{"compound": "ZrPt2S2Se4", "space_group": "Cm, No. 8", "system": "Sb_S defect (next to 1 Pt and 2 Zr), 12.5% Sb", "method": "r²SCAN0", "remark": "doubtful: the k-mesh, or the interpolation on it, may be too coarse", "calculated maximum gap around the Fermi energy [eV]": 1.223, "calculated electronic gap between occupied and empty levels [eV]": 1.223}
{"compound": "wurtzite ZnSe", "space_group": "P63mc", "system": "Pt substituting for Zn, 1 in 18", "method": "HSE", "remark": "doubtful", "calculated maximum gap around the Fermi energy [eV]": 1.039, "measured": "undoped ZnSe (wurtzite, P63mc): band gap = 2.8 eV (300 K, direct)"}
{"compound": "Rb3MgH5", "space_group": "I4/mcm, No. 140", "system": "Na_Rb defect (8-fold site), 1 in 12", "method": "DD-RSH-CAM", "calculated maximum gap around the Fermi energy [eV]": 5.722, "calculated electronic gap between occupied and empty levels [eV]": 5.722}
{"compound": "ZrSn2O6", "space_group": "P-31m, No. 162", "system": "Sn_i^{×} defect, 27-atom cell", "method": "HSE", "calculated maximum gap around the Fermi energy [eV]": 2.010, "calculated electronic gap between occupied and empty levels [eV]": 1.333}
{"compound": "BaMnZnF6", "space_group": "P312, No. 149", "system": "V_F^{×} defect, 27-atom cell", "method": "GGA-PBEsol", "calculated maximum gap around the Fermi energy [eV]": 0.921, "calculated electronic gap between occupied and empty levels [eV]": 0.921}
{"compound": "sodium orthothioborate (Na3BS3)", "space_group": "C2/c, No. 15", "system": "F_i^{×} defect, 28-atom cell", "method": "HSE", "remark": "doubtful: the moment doesn't fit the electron count, so bands are partly filled on this k-mesh", "calculated maximum gap around the Fermi energy [eV]": 3.142, "calculated electronic gap between occupied and empty levels [eV]": 0.000, "net spin magnetic moment per cell [Bohr magnetons]": 0.550, "largest atomic spin magnetic moment [Bohr magnetons]": 0.181}
{"compound": "BaZrO3", "space_group": "I4/mcm", "system": "C substituting for O (6-fold site), 16.7% C", "method": "HSE", "calculated maximum gap around the Fermi energy [eV]": 0.512, "calculated electronic gap between occupied and empty levels [eV]": 0.512, "net spin magnetic moment per cell [Bohr magnetons]": 2, "largest atomic spin magnetic moment [Bohr magnetons]": 0.731, "measured": "undoped BaZrO3 (perovskite, Pm-3m): band gap = 5.0 eV (powder, optical spectroscopy)"}
{"compound": "MgCd3Zn2Se6", "space_group": "Cm", "method": "TM", "calculated maximum gap around the Fermi energy [eV]": 1.171, "calculated electronic gap between occupied and empty levels [eV]": 1.171}
{"compound": "Sn6GeO8", "space_group": "P63mc, No. 186", "system": "V_O^{×} defect (site 1 of 4), 30-atom cell", "method": "r²SCAN", "calculated maximum gap around the Fermi energy [eV]": 1.226, "calculated electronic gap between occupied and empty levels [eV]": 1.226}
{"compound": "KZnP", "space_group": "P63/mmc", "system": "Te substituting for P, 1 in 8", "method": "LDA", "calculated maximum gap around the Fermi energy [eV]": 0.470, "calculated electronic gap between occupied and empty levels [eV]": 0.000}
{"compound": "Mg2AgInS4", "space_group": "Cm, No. 8", "method": "HSE", "calculated maximum gap around the Fermi energy [eV]": 1.736, "calculated electronic gap between occupied and empty levels [eV]": 1.736}
{"compound": "ZnTa2N4", "space_group": "Fd-3m, No. 227", "system": "C_N defect, 1 in 32", "method": "BEEF-vdW", "calculated maximum gap around the Fermi energy [eV]": 0.924, "calculated electronic gap between occupied and empty levels [eV]": 0.000}
{"compound": "PbTi3O7", "space_group": "P21/m, No. 11", "system": "Sb_Pb defect, 1 in 4", "method": "r²SCAN+rVV10", "calculated maximum gap around the Fermi energy [eV]": 2.427, "calculated electronic gap between occupied and empty levels [eV]": 0.000}
{"compound": "rubidium lanthanum tungstate (RbLaW2O8)", "space_group": "C2/m, No. 12", "system": "P_O defect (site 4 of 5), 1 in 16", "method": "DD-RSH-CAM", "calculated maximum gap around the Fermi energy [eV]": 2.465, "calculated electronic gap between occupied and empty levels [eV]": 2.465, "net spin magnetic moment per cell [Bohr magnetons]": 1}
{"compound": "Ge8SSe6Te", "space_group": "P1", "system": "Bi substituting for Ge (site 4 of 8), 1 in 24", "method": "HSE", "calculated maximum gap around the Fermi energy [eV]": 0.615, "calculated electronic gap between occupied and empty levels [eV]": 0.000}
{"compound": "Ga7P2As5", "space_group": "I-4m2, No. 119", "system": "Sb_As defect (site 3 of 3), 1 in 10", "method": "HSE", "calculated maximum gap around the Fermi energy [eV]": 1.483, "calculated electronic gap between occupied and empty levels [eV]": 1.483}